| Compound | Space group | System | measured | Method | Remark | Result |
|---|---|---|---|---|---|---|
| AlZn2Rh4Hf | P4/mmm, #123 | - | - | DFT (LDA) | - | density of states within about 0.2 eV of the Fermi energy 0.211 states/eV per atom |
| TiW2 | Fd-3m | - | - | DFT (r2SCAN) | - | density of states within about 0.2 eV of the Fermi energy 0.388 states/eV per atom; orientationally averaged unscreened plasma frequency 4.661 eV; orientation-averaged ρλ product 15.78 10⁻¹⁶ Ω m²; energy per atom referenced to the P-3m1 structure 102.6 meV/atom |
| Sc2InSb | R-3m | - | - | MACE-MPA-0 (machine-learned potential) | - | elastic stiffness c44 41.59 GPa; Poisson's ratio (Voigt–Reuss–Hill average) 0.307; polycrystalline longitudinal elastic wave velocity v_l 3.850 km/s; aggregate shear-wave velocity V_S 2.030 km/s; θ_D from the mean sound velocity 229.0 K |
| SnTiO3 | P21/m | - | - | DFT (PBEsol) | - | aggregate shear-wave velocity V_S 2.372 km/s; θ_D from the mean sound velocity 324.0 K |
| FrRbK2OBr2 | I4mm | - | - | r2SCAN+D3(BJ)-ATM | - | volume per atom 34.5 Å³ per atom |
| AlB4P5 | R3m, #160 | - | - | WC | doubtful: it includes the strain energy of another functional's geometry | formation energy from the elements -0.30 eV/atom |
| fluorite-type NiSi2 | - | +1% biaxial strain in the (001) plane | unstrained NiSi2 (Fm-3m): volume = 13.17 Å³/atom (diffraction) | r2SCAN+rVV10 | - | volume per atom 13.0 Å³ per atom |
| γ-Ge3N4 | - | +1.5% uniaxial strain along [111] | - | DFT (PBEsol) | - | volume per atom 10.1 Å³ per atom |
| SnZnAuZr | Pmmm, #47 | - | - | PET-OMat-S (machine-learned potential) | without LO-TO splitting | highest-frequency Γ mode without LO–TO splitting 206 cm⁻¹ |
| Zn4BeSeTe4 | Imm2, #44 | - | - | DFT (r2SCAN) | - | total (electronic + ionic) dielectric constant 10.0 |
| MoNiCu | P-6m2 | - | - | SevenNet-0 (machine-learned potential) | - | elastic stiffness c44 46.30 GPa; Poisson's ratio (Voigt–Reuss–Hill average) 0.368; polycrystalline longitudinal elastic wave velocity v_l 5.544 km/s; aggregate shear-wave velocity V_S 2.536 km/s; θ_D from the mean sound velocity 363.6 K |
| WVSi4 | P4/nmm | - | - | DFT (PBEsol) | - | bulk modulus B 208 GPa |